DFT results

| Formula | Space group | Case | Functional | Result | expt. |
|---|---|---|---|---|---|
| Lu₃Pd₂RhSn₃ | No. 189 | - | r²SCAN | bulk modulus 113 GPa | - |
| K₂MoO₂S₂ | No. 12 | - | GGA-PBE | calculated smallest valence-to-conduction band separation at the same k-point 2.36 eV | - |
| MnFeSiN3 | P21 | - | r²SCAN | net magnetic moment μ 0.00 μ_B/atom | - |
| F₈OsSr | No. 111 | - | HSE | calculated band gap 2.31 eV | - |
| YRh4Si2 | P42/mnm | - | GGA-PBE | average volume per atom 15.7 Å^3/atom | - |
| CaBe2Ge2-type As₂NdNi₂ | - | - | GGA-PBE | formation energy per atom -0.82 eV atom⁻¹ | - |
| Ca4CoO5 | I4/m | - | r2SCAN+U+rVV10 | calculated smallest valence-to-conduction band separation at the same k-point 3.23 eV | - |
| α-HgNa₃ | - | - | GGA-PBE | density 3.57 g/cm^3; energy above the lowest-energy combination of other phases 15 meV per atom; E_coh 1.00 eV atom⁻¹; DOS at the Fermi level 0.41 per eV per atom | density 3.56 g/cm³ (α, Na3As type, 307 K, X-ray density from lattice parameters) |
| high-temperature BaGeO₃ | - | - | the RPA on formation and cohesion (on PBEsol's orbitals) | ACFDT-RPA formation energy -2.50 eV atom⁻¹; cohesive energy in the random-phase approximation 5.03 eV atom⁻¹ | - |
| BaBiO2Cl | Cmcm | - | r2SCANh | average volume per atom 22.0 Å^3/atom | - |
| AgO₄PbV | No. 2 | - | r²SCAN | density 5.30 g/cm^3; energy above the lowest-energy combination of other phases 48 meV per atom; E_coh 4.82 eV atom⁻¹ | - |
| CeLaNp₂O₆ | No. 6 | - | r²SCAN | average volume per atom 15.7 Å^3/atom | - |
| NaLi2Ba3F9 | P63/mmc | compare: mixture | PBE against the same mixture | formation energy from competing phases (GGA-PBE) 51 meV per atom | - |
| alpha-AlF₃ | No. 167 | - | GGA-PBE | density 2.99 g/cm^3; energy above the lowest-energy combination of other phases -3521 meV per atom; E_coh 5.25 eV atom⁻¹ | density 3.1 g/cm³ (trigonal), cohesive energy 2067.5 kJ/mol (298.15 K, enthalpy of atomisation at 298 K) |
| HgPd₂Sb₂ | No. 11 | no spin | r2SCAN+rVV10 | calculated band gap 0.00 eV | - |
| CaMg₅P₄ | No. 164 | - | HSE | calculated band gap 1.95 eV | - |
| GeIrTi | No. 194 | - | GGA-PBE | density 11.47 g/cm^3; E_coh 6.11 eV atom⁻¹; DOS at the Fermi level 0.56 per eV per atom | - |
| FeMn | No. 123 | - | GGA-PBE | average volume per atom 11.1 Å^3/atom | - |
| InPO₄·H₂O | No. 2 | - | r²SCAN | density 4.07 g/cm^3; energy above the lowest-energy combination of other phases -3 meV per atom; E_coh 4.60 eV atom⁻¹ | density 4.088 g/cm³ (triclinic, calculated from X-ray cell) |
| MoO₈V₂ | No. 1 | no spin | r2SCAN+rVV10 | average volume per atom 12.9 Å^3/atom | MoO8V2 (Cmm2): volume 13.18 Å³/atom (diffraction) |
| Cs2NiO2(O2) | C2/c | - | r2SCAN+U | site magnetic moment (max.) 0.78 μB; magnetization 0.07 T; energy of the lowest non-ferromagnetic order relative to the ferromagnetic state -6 meV per magnetic atom | - |
| Cu2S | P43212 | - | r2SCAN+rVV10 | density 6.14 g/cm^3; energy above the lowest-energy combination of other phases 26 meV per atom; E_coh 3.98 eV atom⁻¹ | density 5.93 g/cm³ (tetragonal, quenched high-pressure form, specific gravity); Cu2S (phase not stated): cohesive energy 3.55 eV per atom (heats of formation) |
| Cs3PbI5 | I4/mcm | no spin | GGA-PBE | calculated smallest valence-to-conduction band separation at the same k-point 2.85 eV | - |
| GeIrSc | No. 62 | - | r²SCAN | density 10.30 g/cm^3; energy above the lowest-energy combination of other phases -68 meV per atom; E_coh 6.05 eV atom⁻¹; DOS at the Fermi level 0.24 per eV per atom | - |